{"formula": "ordered W0.5Mo0.5", "sg": "No. 65", "case": "(010)-oriented surface, 6.7 Å film", "xc": "LDA (VWN)", "density of states within about 0.2 eV of the Fermi level [states/eV per atom]": 0.902}
{"formula": "C15 HfMo2", "case": "zirconium replacing hafnium, 1 in 8", "xc": "GGA-PBEsol", "density of states within about 0.4 eV of the Fermi level [states/eV per atom]": 0.577}
{"formula": "TaSi2C3", "sg": "No. 156", "case": "(11-20)-oriented surface, 7.9 Å film", "xc": "PET-OMat-S (machine-learned potential)", "surface energy [J/m²]": 2.07}
{"formula": "CeOS", "sg": "No. 156", "case": "neutral missing cerium atom (4-fold site), 36-atom cell, from the pure elements", "xc": "GGA-PBEsol", "formation energy [eV]": 7.19}
{"formula": "HfZr2S6", "case": "neutral missing zirconium atom in a sheet, 27-atom cell, from the pure elements", "xc": "PET-MAD-S 1.6 (machine-learned potential)", "formation energy [eV]": 7.94}
{"formula": "MoN", "sg": "No. 194", "case": "(10-10)-oriented surface, 9.8 Å film", "xc": "GGA-PBEsol", "mean distance to the nearest neighbour [Å]": 2.109, "distance between the film's outermost nuclei [Å]": 8.723, "shortest distance between two atoms [Å]": 2.077}
{"formula": "NaInSe2", "sg": "R-3m", "case": "neutral Cu interstitial, 28-atom cell, from the pure elements", "xc": "PW91", "remark": "doubtful: it includes the strain energy of another functional's geometry", "formation energy [eV]": 1.19}
{"formula": "Si5GeAs3P3", "case": "sheet", "xc": "GGA-PBE", "mean distance to the nearest neighbour [Å]": 2.336, "height between the outermost atoms [Å]": 4.854, "lattice constant a [Å]": 3.636, "lattice constant b [Å]": 21.07, "mean distance from Ge to its 4 nearest neighbours [Å]": 2.380, "mean distance from Si to its 4 nearest neighbours [Å]": 2.365}
{"formula": "ZrO2", "sg": "P42/nmc", "case": "Cl substituting for O, 1 in 16", "xc": "GGA-PBE", "remark": "doubtful: it includes the strain energy of another functional's geometry", "substitution energy [eV]": 6.01}
{"formula": "InAl2P3", "sg": "P3m1", "case": "(11-20) surface, 8.0 Å film", "xc": "HSEsol", "electron affinity [eV]": 4.00}
{"formula": "SnGeSi2O8", "sg": "P1", "xc": "GGA-PBE", "remark": "doubtful", "hole mass (harmonic mean over directions) [m_e]": 4.746}
{"formula": "Cs2TlGaCl3F3", "sg": "No. 160", "xc": "HSE", "calculated band gap [eV]": 2.08}
{"formula": "Bi2Te3", "sg": "No. 166", "case": "ultrathin sheet, 2 layers", "lab value": "bulk Bi2Te3 (R-3m): smallest direct gap = 0.18 eV", "xc": "PBEsol+D3(BJ)", "calculated smallest direct gap [eV]": 0.554}
{"formula": "CaCl2-type TiO2", "sg": "No. 58", "case": "hydrogen replacing oxygen, under -1.5% of biaxial strain in the (100) plane, 12.5% H", "lab value": "undoped TiO2 (phase not stated): band gap = 3.0 eV (298 K)", "xc": "HSE", "calculated widest gap near the Fermi level [eV]": 2.163, "calculated gap between filled and empty levels [eV]": 0.781, "net spin moment of the cell [μB]": 1, "largest spin moment on one atom [μB]": 0.455}
{"formula": "KNa4CuSb2", "sg": "No. 166", "xc": "SevenNet-0 (machine-learned potential)", "elastic constant C11 [GPa]": 34.12, "elastic constant C12 [GPa]": 17.96, "elastic constant C13 [GPa]": 9.89, "elastic constant C33 [GPa]": 20.89, "elastic constant C44 [GPa]": -1.51, "highest zone-centre vibration of the computed cell [cm⁻¹]": 246.7}
{"formula": "TaNb2P3", "sg": "No. 187", "case": "neutral missing phosphorus atom (next to 6 Nb), 24-atom cell", "xc": "GGA-PBE", "mean outward shift of the defect site's first shell of neighbours [Å]": 0.013, "largest shift of a host atom [Å]": 0.045}
{"formula": "rock salt HfN", "case": "(001)-oriented surface, 9.0 Å film", "lab value": "HfN (Fm-3m): work function = 3.7 eV", "xc": "GGA-PBEsol", "work function [eV]": 2.29}
{"formula": "zinc blende BP", "lab value": "volume = 11.68 Å³/atom (diffraction)", "xc": "PET-MAD-S 1.6+D3(BJ) (machine-learned potential)", "volume [Å³ per atom]": 11.6}
{"formula": "Ta2NbN3", "sg": "No. 189", "case": "(10-10)-oriented surface, 8.9 Å film", "xc": "GGA-PBE", "work function [eV]": 4.46}
{"formula": "Mg2ZnO3", "sg": "Immm", "case": "(010) surface, 6.4 Å film", "xc": "SevenNet-0 (machine-learned potential)", "surface energy [J/m²]": 0.82}
{"formula": "YBiI6", "sg": "No. 146", "case": "ultrathin sheet, 1 layer", "xc": "PBE+D3(BJ)", "calculated smallest direct gap [eV]": 3.090}
{"formula": "scheelite-type PbWO4", "sg": "I41/a", "case": "(001) surface, 12.3 Å film", "xc": "GGA-PBE", "surface energy [J/m²]": 0.23}
{"formula": "ordered Sc0.25Ga0.25Al0.5N", "sg": "No. 6", "case": "cadmium replacing aluminum (site 2 of 2), 1 in 8", "xc": "GGA-PBE", "remark": "doubtful: the moment doesn't fit the electron count, so bands are partly filled on this k-mesh", "net spin moment of the cell [μB]": 0.828, "largest spin moment on one atom [μB]": 0.076}
{"formula": "wurtzite GaAs", "sg": "No. 186", "case": "(11-20)-oriented surface, 12.0 Å film", "lab value": "GaAs (phase not stated): ionisation energy = 5.47 eV (photothreshold)", "xc": "PBE+D3(BJ)", "ionization energy [eV]": 4.86}